Calculated properties

tetragonal Bi₂RuFeO₆ (P4/mmm) (under 5 GPa) was studied in DFT (r2SCAN), where its magnetic moment equals 0.62 μB/atom.
trigonal Na₂IrF₆ (P-31m) (under 7.5 GPa) was studied in HISS, where its magnetic moment equals 0.11 μB/atom.
Within DFT (r2SCAN), monoclinic Cr₇Te₈ (C2/m) is found to have a magnetic moment of 1.72 μB/atom.
MnAu5 (C2/m) was studied in DFT (r2SCAN), where its magnetic moment equals 0.76 μB/atom.
rhombohedral Lu₂Fe₁₇ (R-3m) was studied in BEEF-vdW, where its magnetic moment equals 1.77 μB/atom. Experimentally, Lu2Fe17 (phase not stated) has a saturation moment per atom of 1.83 μB (4.2 K).
Within AM05, cubic MnGe (P2₁3) (tetrahedral spin order) is found to have a magnetic moment of 0.00 μB/atom. When MnGe (cubic B20 (FeSi type), P213) is measured, the saturation moment per atom is 1 μB (ceramic, high-field magnetisation).
orthorhombic MnFe₃Co₂Ni₂ (Amm2) (under 5 GPa) was studied in DFT-PBEsol (remark: doubtful), where its magnetic moment equals 1.07 μB/atom.
Fe3C2 (Cmcm) was studied in HISS (remark: doubtful: the cell isn't fully relaxed), where its magnetic moment equals 1.59 μB/atom.
hexagonal NpP (P6₃/mmc) was studied in hybrid DFT (HSE06), where its magnetic moment equals 1.99 μB/atom.
cubic MgMnRh₂ (Fm-3m) was studied in hybrid DFT (HSE06) (remark: not the ground state), where its magnetic moment equals 1.15 μB/atom.
Within hybrid DFT (HSE06), monoclinic TlCrIO₆ (C2) (up-up-down spin configuration) is found to have a magnetic moment of 0.07 μB/atom.
Within DFT-PBEsol, Heusler FeCo2Ge (Fm-3m) (-3% biaxial strain in the (110) plane, other dimensions held) is found to have a magnetic moment of 1.31 μB/atom. In experiments on unstrained FeCo2Ge (Fm-3m), the saturation moment per atom is 1.39 μB (at 4.2 or 5 K).
rhombohedral V₃NiS₆ (R-3) was studied in DFT (LDA), where its magnetic moment equals 0.26 μB/atom.
Within DFT (LDA), rhombohedral Fe₂AsI (R3m) (under 4.5 GPa) is found to have a magnetic moment of 0.46 μB/atom.
orthorhombic IrPdNi₅ (Imm2) was studied in DFT (r2SCAN), where its magnetic moment equals 0.64 μB/atom.
orthorhombic MnFe₂Pb₃ (Cmmm) was studied in BEEF-vdW, where its magnetic moment equals 1.32 μB/atom.